DFT results

crystal & space group & case & method & remark & result & observed \\
\hline
LaCrGe3 & P63/mmc & tungsten dopant on a chromium site, 25% W-doped & DFT-LDA & - & electronic density of states near the Fermi level (within about 0.4 eV) 0.483 states/eV per atom; spin polarization near the Fermi level 6.31 %; total spin moment ms of the cell 4.053 μB; maximum spin magnetic moment on a single atom 1.363 μB & - \\
In2AlPSb2 & Cm & (010) facet, 4.4-Å-thick slab & DFT (PBEsol) & - & E_vac − E_VBM 5.13 eV & - \\
ordered AlP0.5As0.5 & P3m1 & (11-20) facet, 9.8-Å-thick slab & HSE06 hybrid DFT & - & computed lowest direct bandgap 2.466 eV & - \\
GeSi2N4 & P21/m & (010) facet, 7.4-Å-thick slab & HSE03 & - & E_vac − E_VBM 6.45 eV & - \\
KNi2Se2 & I4/mmm & - & DFT (PBEsol) & - & electronic density of states near the Fermi level (within about 0.2 eV) 1.064 states/eV per atom & - \\
Pb2AlTaO6 & P4/mmm & niobium dopant on a tantalum site, 1-in-4 replacement & DFT (PBE) & - & unit-cell parameter a 3.986 Å; c lattice constant 7.903 Å; mean dopant–neighbour distance over the 6 closest atoms 1.993 Å; ΔV_atom/V_atom -0.078 % & - \\
Ga3PN2 & Cmc21 & - & DFT (PBE) & - & E_form -0.32 eV atom⁻¹ & - \\
BN & F-43m & (110) surface, 12.8 Å film & DFT (PBE) & - & computed band gap Eg 2.52 eV & bulk BN (cubic, F-43m): band gap = 6.4 eV \\
In3As2Sb & Pm & cadmium dopant on an indium site (site 3 of 6), 1-in-12 replacement & DFT (PBE) & - & unit-cell parameter a 7.790 Å; b-axis length 4.430 Å; c lattice constant 11.02 Å; mean dopant–neighbour distance over the 4 closest atoms 2.708 Å; ΔV_atom/V_atom -0.428 % & - \\
MnPTe3 & - & sheet & r2SCAN meta-GGA & - & electronic density of states near the Fermi level (within about 0.4 eV) 0.295 states/eV per atom; spin polarization near the Fermi level 33.85 %; maximum spin magnetic moment on a single atom 4.249 μB & - \\
VO2(R) & - & tungsten dopant on a vanadium site, 1-in-8 replacement & vdW-DF-C09 & - & electronic density of states near the Fermi level (within about 0.4 eV) 0.486 states/eV per atom; spin polarization near the Fermi level 78.74 %; total spin moment ms of the cell 8.98 μB; maximum spin magnetic moment on a single atom 1.295 μB & - \\
Lu2Si2O7 & C2/m & - & HSE06@PBE & - & computed lowest direct bandgap 6.621 eV & optical gap = 7.15 eV (10 K, exciton peak in synchrotron VUV luminescence excitation) \\
Al3AsSb2 & Imm2 & neutral Al vacancy (next to 2 As and 2 Sb), 30-atom cell, from the pure elements & DFT (PBE) & doubtful: it includes the strain energy of another functional's geometry & energy of formation 2.65 eV & - \\
ZrMoN2 & P-6m2 & neutral missing nitrogen atom, 36 atoms/cell & WC & - & electronic density of states near the Fermi level (within about 0.4 eV) 0.318 states/eV per atom & - \\
Bi3SbTe6 & Pm & free-standing 2D crystal, layer count 2 & DFT-LDA & - & E_vac − E_VBM 5.15 eV & - \\
Pb4Hf2ZrSnO12 & Amm2 & - & r2SCAN meta-GGA & doubtful & directionally averaged hole effective mass (harmonic mean) 0.689 mₑ & - \\
CuAl2-type Ta2Ni & - & (101) facet, 5.8-Å-thick slab & PET-OMat-S (machine-learned potential) & - & E_surf 2.66 J/m2 & - \\
ordered HfSe0.75S1.25 & Cm & free-standing 2D crystal, layer count 2 & HSE06@PBE & - & E_vac − E_VBM 6.36 eV & - \\
MnCo2 & P-3m1 & Cr substituting for Mn, 1 in 9 & WC & - & electronic density of states near the Fermi level (within about 0.4 eV) 1.502 states/eV per atom & - \\
BaSrHf2O6 & I-42m & (100) facet, 5.8-Å-thick slab & DFT (PBE) & doubtful: it includes the strain energy of another functional's geometry & E_surf 0.99 J/m2 & - \\
beta-MoSi2 & - & (11-20) facet, 6.1-Å-thick slab & HSE06 hybrid DFT & - & computed band gap Eg 0.00 eV & - \\
Mg3Cu5 & C222 & - & DFT (PBE) & - & electronic density of states near the Fermi level (within about 0.4 eV) 0.304 states/eV per atom & - \\
V2Mn & P-3m1 & (0001) facet, 13.0-Å-thick slab & DFT-LDA & doubtful & work function 3.97 eV & - \\
B2 AlPd & Pm-3m & neutral missing palladium atom, Al-rich limit, 32-atom supercell & SevenNet-0 (machine-learned potential) & - & energy of formation -0.38 eV & - \\